r2SCAN+rVV10 gives HfTaCSb in P63mc a density of states within about 0.2 eV of the Fermi level of 0.240 states/eV per atom.
WC gives GaGePt6 in I-42m a density of states within about 0.2 eV of the Fermi level of 0.540 states/eV per atom.
DFT (LDA) gives Ba2CuP2Pd in P-6m2 a density of states within about 0.2 eV of the Fermi level of 0.326 states/eV per atom.
r2SCAN+SOC gives Mo4TaTi in Cmmm a density of states within about 0.2 eV of the Fermi level of 0.560 states/eV per atom.
DFT-r2SCAN gives Au2Ti in I4/mmm (+2.4% equibiaxial strain in (100), other strain components zero) a density of states within about 0.2 eV of the Fermi level of 0.477 states/eV per atom, a mean Fermi velocity of 3.427 10⁵ m/s, a spin polarisation near the Fermi level of 41.15 %, a largest spin moment on one atom of 0.552 μB, an energy relative to the unstrained cell of 19.59 meV/atom and a mean in-plane stress, positive in tension of 7.233 GPa.
DFT-r2SCAN predicts that AuCuRhZn in Pmmm has a density of states within about 0.2 eV of the Fermi level of 0.537 states/eV per atom, a mean Fermi velocity of 4.260 10⁵ m/s, a Drude plasma energy (mean over directions) of 5.275 eV and a resistivity times mean free path, ρλ (mean over directions) of 10.48 10⁻¹⁶ Ω m².
vdW-DF-C09 predicts that CuInY in P63/mmc (constrained to the ScCuIn lattice) has a density of states within about 0.2 eV of the Fermi level of 0.611 states/eV per atom.
DFT-r2SCAN gives Pd5Zr in Cmmm a density of states within about 0.2 eV of the Fermi level of 0.357 states/eV per atom.
rSCAN gives GaH6Y in R-3m a density of states within about 0.2 eV of the Fermi level of 0.068 states/eV per atom.
AM05 gives Ni3Si2Zr in P6/mmm a density of states within about 0.2 eV of the Fermi level of 1.126 states/eV per atom and a largest spin moment on one atom of 0.000 μB.
DFT-PBEsol predicts that ZrTa2W3 in P2/m has a density of states within about 0.2 eV of the Fermi level of 0.996 states/eV per atom, a shear modulus (Hill average) of 63.38 GPa, a Young's modulus (Hill average) of 174.1 GPa, a Drude plasma energy (mean over directions) of 6.654 eV, a resistivity times mean free path, ρλ (mean over directions) of 6.509 10⁻¹⁶ Ω m² and a Poisson's ratio (Hill average) of 0.374.
rev-vdW-DF2 predicts that IrSr2 in Fm-3m (remark: doubtful: the average over energy may be far from the value at the Fermi level itself, and can even change the other way) has a density of states within about 0.2 eV of the Fermi level of 0.889 states/eV per atom.
mBEEF predicts that IrSiY2 in Amm2 (uniaxial [001] strain of -1%) has a density of states within about 0.2 eV of the Fermi level of 0.653 states/eV per atom and a mean Fermi velocity of 3.305 10⁵ m/s.
r2SCAN+D3(BJ)-ATM gives AuCu2La3 in P4/mmm (constrained to the La3AuZn2 lattice) (remark: doubtful) a density of states within about 0.2 eV of the Fermi level of 0.777 states/eV per atom.
r2SCAN-L gives Ir2PtRh in I-4m2 a density of states within about 0.2 eV of the Fermi level of 1.097 states/eV per atom and a mean Fermi velocity of 4.591 10⁵ m/s.
HSE06+D3(BJ) gives NbS2 in R-3m (-1.5% biaxial strain in the (0001) plane, other dimensions held) a density of states within about 0.2 eV of the Fermi level of 0.410 states/eV per atom, a mean Fermi velocity of 6.164 10⁵ m/s, an energy relative to the unstrained cell of 5.959 meV/atom and a mean in-plane stress, positive in tension of -3.589 GPa.
WC gives GaMnSi in I4/mmm (-2% (001) biaxial strain) a density of states within about 0.2 eV of the Fermi level of 0.666 states/eV per atom.
DFT-r2SCAN predicts that Ag3Ga2 in P-3m1 has a density of states within about 0.2 eV of the Fermi level of 0.242 states/eV per atom.
DFT-r2SCAN predicts that TaRh in P21/m has a density of states within about 0.2 eV of the Fermi level of 0.619 states/eV per atom, a mean Fermi velocity of 4.955 10⁵ m/s, a Drude plasma energy (mean over directions) of 5.375 eV, a resistivity times mean free path, ρλ (mean over directions) of 9.598 10⁻¹⁶ Ω m² and an energy relative to the P4/mmm structure of 0.05 meV/atom.
DFT (LDA) predicts that AuLa2Si3 in P-6m2 has a density of states within about 0.2 eV of the Fermi level of 0.587 states/eV per atom.
Experimentally, CoFe0.5Al0.5 (Pm-3m) has an ordered moment of 2.68 μB (film, 10 nm, for Fe, 300 K, XMCD sum rules). DFT-HSE06 predicts that AlCo2Fe in Fm-3m (-3% (001) biaxial strain) has a density of states within about 0.2 eV of the Fermi level of 0.188 states/eV per atom, a spin polarisation near the Fermi level of 50.88 %, a largest spin moment on one atom of 3.148 μB, an energy relative to the unstrained cell of 18.37 meV/atom and a mean in-plane stress, positive in tension of -9.696 GPa.
BLYP gives Rh3TaTi4 in P4/mmm (constrained to the Ti4TaCu3 lattice) a density of states within about 0.2 eV of the Fermi level of 1.087 states/eV per atom.
PBEsol+D3(BJ) predicts that In3S in R-3m has a density of states within about 0.2 eV of the Fermi level of 0.350 states/eV per atom and a mean Fermi velocity of 8.990 10⁵ m/s.
DFT-r2SCAN gives AlCuNbNi in F-43m a density of states within about 0.2 eV of the Fermi level of 0.531 states/eV per atom, a mean Fermi velocity of 3.955 10⁵ m/s, a shear modulus (Hill average) of 57.14 GPa, a Young's modulus (Hill average) of 155.2 GPa, an elastic constant C11 of 221.9 GPa and an elastic constant C12 of 163.0 GPa.